Calculated properties

According to MACE-MPA-0 (machine-learned potential), Ca2AuZn3 in R-3m has a lowest optical phonon at the zone centre (negative if imaginary) of 66.59 cm⁻¹.
At the PET-OMat-S (machine-learned potential) level, Cu2Si in P4/nmm shows a volume of 12.9 Å³ per atom.
At the rVV10 level, Pb3Zn3Te5Se in Cm shows a volume of 34.4 Å³ per atom.
At the rev-vdW-DF2 level, V5Ag in P2/m shows a density of states within about 0.4 eV of the Fermi level of 1.062 states/eV per atom.
At the optPBE-vdW level, ordered NbSi0.5Ge0.5Se in P-4m2 shows a density of states within about 0.4 eV of the Fermi level of 0.469 states/eV per atom.
At the DFT-PBEsol level, ScPdSi in P6_3/mmc (lattice parameters set to LaPdSi values) shows a density of states within about 0.2 eV of the Fermi level of 0.891 states/eV per atom, a Drude plasma energy (mean over directions) of 4.617 eV, a Drude plasma energy (in the basal plane) of 5.260 eV, a Drude plasma energy (along c) of 2.936 eV, a resistivity times mean free path, ρλ (mean over directions) of 12.41 10⁻¹⁶ Ω m² and a resistivity times mean free path, ρλ (in the basal plane) of 10.42 10⁻¹⁶ Ω m².
According to DFT-PBEsol, Zr3WO8 in P1 (remark: doubtful: the cell and its end members may not have kept one structure) has an energy of mixing from ZrO2 and WO2 in the P21/c structure of 65.14 meV/atom.
At the r2SCAN+rVV10 level, TiCrC in P4/nmm shows a density of states within about 0.4 eV of the Fermi level of 0.317 states/eV per atom.
According to SevenNet-l3i5+D3(BJ) (machine-learned potential), CaIn2O4 in Fd-3m has a volume of 14.5 Å³ per atom.
At the DFT-PBEsol level, Y4MoAl3 in I4/mmm shows a lowest optical phonon at the zone centre (negative if imaginary) of 32.58 cm⁻¹.
According to r2SCAN+D3(BJ), WSeTe in C2/m (-3% biaxial strain in the (100) plane) has a lowest optical phonon at the zone centre (negative if imaginary) of 102.5 cm⁻¹.
At the OFR2 level, Al in Fm-3m (-1.2% uniaxial strain along [111]) shows a density of states within about 0.2 eV of the Fermi level of 0.371 states/eV per atom, a mean Fermi velocity of 14.68 10⁵ m/s, a Drude plasma energy (mean over directions) of 12.24 eV, a Drude plasma energy (in the basal plane) of 12.36 eV, a Drude plasma energy (along c) of 12.00 eV and a resistivity times mean free path, ρλ (mean over directions) of 5.090 10⁻¹⁶ Ω m². Measurements on unstrained Al (Fm-3m) find a plasma energy of 12.5 eV (298 K, intraband Drude strength, optical), a plasma energy of 14.76 eV (Drude fit to measurements, epsilon infinity taken as 1) and a product of resistivity and mean free path of 7.6 10⁻¹⁶ Ω m² (single crystal, by Fuchs' model, residual resistivity against thickness).
According to DFT-r2SCAN, KAu2P2 in I4/mmm (lattice parameters set to KRh2P2 values) has a mean distance to the nearest neighbour of 2.655 Å and a mean distance from the Au site to its 4 nearest neighbours of 2.509 Å.
At the DFT-r2SCAN level, CsBaGaCl6 in P312 (remark: doubtful) shows a hole mass (harmonic mean over directions) of 7.614 m_e.
According to DFT-r2SCAN, Hf4AlP in I422 has a lattice constant a of 6.588 Å, a lattice constant c of 5.187 Å, a density of 11.39 g/cm³ and a mean distance to the nearest neighbour of 2.737 Å.
At the HISS level, YScPdCu in F-43m shows a bulk modulus of 91 GPa.
At the PBEsol+DMFT level, 3R-MoTe2 in R3m shows a largest lasting moment of a d shell in the paramagnet of 0.000 μB and a largest instantaneous moment of a d shell of 1.787 μB.
At the rigid-ion Morse (force field) level, MgAl2O4 spinel ([111] axis strained uniaxially by +2.4%) shows an energy relative to the unstrained cell of 5.124 meV/atom and a uniaxial stress, positive in tension of 7.359 GPa.
According to DFT-PBEsol, ordered Cd0.75Hg0.25S0.5Se0.5 in R3m (under biaxial strain of +3% in the (10-10) plane, other dimensions fixed) has a lowest optical phonon at the zone centre (negative if imaginary) of 25.87 cm⁻¹.
According to MGGAC, Ba3SrZn2As2Sb2 in Pm has a theoretical smallest direct gap of 1.010 eV.
At the PET-OMAD-S (machine-learned potential) level, Cd2BeSeTe2 in Imm2 shows a lowest optical phonon at the zone centre (negative if imaginary) of 36.11 cm⁻¹, a mean lattice thermal conductivity at 300 K of 3.543 W/(m K) and a mean lattice thermal conductivity at 300 K with a single isotope of each element of 3.614 W/(m K).
According to DFT-r2SCAN, AlB4P3As2 in R3m (at 1.5 GPa) (remark: without LO-TO splitting) has a highest zone-center phonon of 777 cm⁻¹.
According to MACE-MPA-0 (machine-learned potential), hexagonal WSi2 ([1-100] axis strained uniaxially by +1%) has a lowest optical phonon at the zone centre (negative if imaginary) of 118.4 cm⁻¹.
At the PET-MAD-S 1.6 (machine-learned potential) level, RbSr2Ca3 in P4/mmm shows an elastic constant C44 of 7.10 GPa, a Poisson's ratio (Hill average) of 0.222, a longitudinal speed of sound in a polycrystal of 3.056 km/s, a transverse speed of sound in a polycrystal of 1.826 km/s and an elastic Debye temperature of 160.4 K.
At the DFT-PBEsol level, Ca8CdPd3 in P422 shows a formation energy of -0.42 eV per atom.
According to DFT-r2SCAN, ZrPtGe in P6_3mc has a formation energy of -1.05 eV per atom.
According to DFT-PBEsol, KGeP in R3m has a formation energy of -0.31 eV per atom.
At the PET-OMat-S (machine-learned potential) level, ZrW2C in P6_3/mmc shows a lowest optical phonon at the zone centre (negative if imaginary) of 26.28 cm⁻¹.
According to DFT-r2SCAN, Sr3TiAl2O9 in P-3m1 (ε_biax = -1% in the (0001) plane) (remark: without LO-TO splitting) has a highest zone-center phonon of 777 cm⁻¹.
At the DFT-r2SCAN level, Ba2Cu2Cd2S5 in C2/m (-1% uniaxial strain along [001]) (remark: without LO-TO splitting) shows a highest zone-center phonon of 303 cm⁻¹.
According to DFT (LDA), L12 ZrPt3 (ε_biax = -0.75% in the (001) plane) (remark: without LO-TO splitting) has a highest zone-center phonon of 195 cm⁻¹.
According to DFT-HSE06, TaCoSi in F-43m (remark: without LO-TO splitting) has a highest zone-center phonon of 348 cm⁻¹.